Calculated properties

Q: What does DSH give for rhombohedral Al4C3?
A: The theoretical lowest direct bandgap is 3.072 eV.

Q: What does HSE give for Au2HfCl2Br4 (C2/m) (on the lattice of Tl2HfCl2Br4)?
A: The theoretical lowest direct bandgap is 2.387 eV.

Task: estimate the HSE result for CsKRb2Li4Te4 (I4mm) (+1.5% biaxial strain in the (001) plane, other dimensions held).
Answer: theoretical lowest direct bandgap 3.041 eV

Q: What does PBEsol0 give for ScSeF (#12) (+0.75% biaxial strain in the (001) plane)?
A: The theoretical lowest direct bandgap is 3.319 eV.

Q: What does HSE give for VNaK2O8 (#121)?
A: The theoretical lowest direct bandgap is 3.204 eV.

Q: What does GGA-PBEsol give for IrCsS2 (#164)?
A: The theoretical lowest direct bandgap is 1.405 eV.

Q: What does HSE06+D3 give for TeBr3 (#8) (at 1.5 GPa)?
A: The theoretical lowest direct bandgap is 2.944 eV.

Q: What does ωB97X give for B4PAs2Sb (#25) (+1% biaxial strain in the (100) plane, other dimensions held)?
A: The theoretical lowest direct bandgap is 6.009 eV.

Task: estimate the HSE result for ordered AlP0.5Sb0.5 (#156) (+3% uniaxial strain along [11-20], other dimensions held).
Answer: theoretical lowest direct bandgap 0.707 eV

Q: What does HSE give for AlP (#136)?
A: The theoretical lowest direct bandgap is 2.595 eV.
Experimentally, AlP (zincblende, F-43m) has a smallest direct gap of 3.63 eV (at zone centre, extrapolated to 0 K).

Task: estimate the LC-ωPBE result for PtSnTiS6 (#156) (on the lattice of HfSnPtS6).
Answer: theoretical lowest direct bandgap 5.536 eV

Q: What does DD-r²SCANH give for Al2NaS3I (#8) (-2.25% biaxial strain in the (001) plane)?
A: The theoretical lowest direct bandgap is 4.634 eV.

Task: estimate the r²SCAN result for InAlSb2 (R3m).
Answer: theoretical lowest direct bandgap 0.777 eV

Q: What does HSE give for La4Se3SCl4 (Pm) (+1.2% biaxial strain in the (001) plane)?
A: The theoretical lowest direct bandgap is 2.214 eV.

Task: estimate the SCAN0 result for zircon-type VLaO4.
Answer: theoretical lowest direct bandgap 5.625 eV

Q: What does LDA give for TiGeO4 (#119)?
A: The theoretical lowest direct bandgap is 2.676 eV.

Q: What does LDA give for Al2GaN3 (#164) (at 4 GPa)?
A: The theoretical lowest direct bandgap is 4.215 eV.
Measurements on Al2GaN3 (alloy, P63mc) find a band gap of 4.87 eV (film, optical transmittance and reflectance).

Task: estimate the HSE result for W2Y2O9 (#2).
Answer: theoretical lowest direct bandgap 4.436 eV

Q: What does HSE give for Cd4SbAsBr2 (#82) (on the lattice of Cd4SbAsI2)?
A: The theoretical lowest direct bandgap is 1.301 eV.

Task: estimate the optB88-vdW result for cubic BaF2.
Answer: theoretical lowest direct bandgap 6.789 eV
Experiment gives BaF2 (Fm-3m) a smallest direct gap of 11.0 eV (far-UV reflectance).

Task: estimate the HISS result for Pt3SeS5 (#146).
Answer: theoretical lowest direct bandgap 1.900 eV

Task: estimate the HSE06+D3(BJ) result for I8BrCl3 (P1) (-2.25% biaxial strain in the (100) plane, other dimensions held).
Answer: theoretical lowest direct bandgap 2.383 eV, E_strain 3.165 meV/atom and half-trace of the in-plane stress tensor (compression negative) -0.636 GPa

Q: What does evGW0@r²SCAN give for Au2InAsS4 (#1)?
A: The theoretical lowest direct bandgap is 2.178 eV.

Q: What does r²SCAN give for CdHgS2 (R3m) (at 4.5 GPa)?
A: The theoretical lowest direct bandgap is 0.544 eV.